DFT results

ZnCdHg6S4Te2Se2 (Cm, monoclinic) was studied in PET-OMAD-S (machine-learned potential), where its highest zone-centre vibration of the computed cell equals 278.9 cm⁻¹ and its energy of mixing from CdHg3S2TeSe and ZnHg3S2TeSe in the Imm2 structure equals -0.137 meV/atom. Within DFT-PBEsol, FeRh2Al8 (Immm, orthorhombic) (remark: not the ground state) is found to have a formation energy of -0.5 eV/atom. Within rev-vdW-DF2, the (110) surface of BaGa2Si2 (Cmcm) (11.9 Å film) is found to have a computed band gap of 0.0 eV. Within r2SCAN+SOC, Ti3Ir2Ga3 (P-62m) is found to have a density of states within about 0.4 eV of the Fermi level of 0.419 states/eV per atom. Within DFT (r2SCAN), the (110) face of Ti3Ir2Pt (P4/mmm, tetragonal) (8.1 Å film) is found to have a work function of 4.3 eV. Within Stillinger-Weber (force field), HgZn4STe4 (I-4) is found to have a volume of 27 Å³/atom. Within SevenNet-0 (machine-learned potential), the neutral Ti self-interstitial (Ti_i) in Mg7TiH16 (Fm-3m, cubic) (24-atom cell, from the pure elements) is found to have a formation energy of 1.1 eV. Within PET-MAD-S 1.6 (machine-learned potential), zinc germanium nitride (R3m, rhombohedral) is found to have a volume of 12 Å³/atom. As measured, ZnGeN2 (Pna21) has a volume of 11.40 Å³/atom (diffraction). Within DFT (r2SCAN), ScCo2Al (Pm-3m, cubic) is found to have a formation energy of -0.4 eV/atom. LuCoH3 (Cmcm, orthorhombic) was studied in DFT-PBEsol, where its volume equals 8 Å³/atom. Within DFT (r2SCAN), the (110) face of ScSbSe (P4/nmm, tetragonal) (5.4 Å film) is found to have a work function of 3.5 eV. Within DFT-PBEsol, the (001) face of Rh6Zn5B (Immm, orthorhombic) (12.2 Å film) is found to have a surface energy of 1.8 J/m2. Within HSEsol, MgZnPb6S6Se2 (Imm2) is found to have an electron effective mass of 0.28 m_e. Within HISS, the (100) face of Au2Ag (Pnma, orthorhombic) (8.7 Å film) (remark: doubtful) is found to have a density of states within about 0.2 eV of the Fermi level of 0.237 states/eV per atom. The (010) face of ScInGa2N4 (C2/m, monoclinic) (6.3 Å film) was studied in HSE03, where its ionization potential equals 4.7 eV. Neutral Cu in an interstitial position (Cu_i) in ScInN2 (P1, triclinic) (24-atom cell, from the pure elements) was studied in optB88-vdW (remark: doubtful: it includes the strain energy of another functional's geometry), where its formation energy equals 3.1 eV. A Te substitutional on Cl (TeCl) in a sheet of scandium oxychloride (1 in 8) was studied in hybrid DFT (HSE06) (remark: doubtful), where its ionization potential equals 7.0 eV. A Sb substitutional on As (SbAs) in BaScAs (P4/nmm, tetragonal) (1 in 8) was studied in hybrid DFT (HSE06), where its density of states within about 0.4 eV of the Fermi level equals 0.583 states/eV per atom. The (100) surface of Nb2Al3 (C2/m) (6.9 Å film) was studied in MS1 (remark: doubtful), where its work function equals 4.0 eV. Within DFT (r2SCAN), K2Cu4Nb2TeSe7 (Cm, monoclinic) (far pair) is found to have an interaction energy of the pair (negative for attraction) of -0.009 eV. Within DFT-PBEsol, a Be substitutional on Pd (BePd) (site 1 of 3) in palladium(II) selenide (P42/m, tetragonal) (1 in 16) is found to have a density of states within about 0.4 eV of the Fermi level of 0.283 states/eV per atom. Within HISS, the (11-20) face of Na2TiTeO6 (R-3, rhombohedral) (10.8 Å film) is found to have a computed band gap of 4.6 eV. Within hybrid DFT (HSE06), the (100) face of Pd2Zn3Al2 (C2/m, monoclinic) (8.7 Å film) is found to have a computed band gap of 0.0 eV. Within DFT (r2SCAN), the (11-20) face of MgPt2Zn2Ga2 (R-3m, rhombohedral) (4.3 Å film) is found to have a computed band gap of 0.0 eV.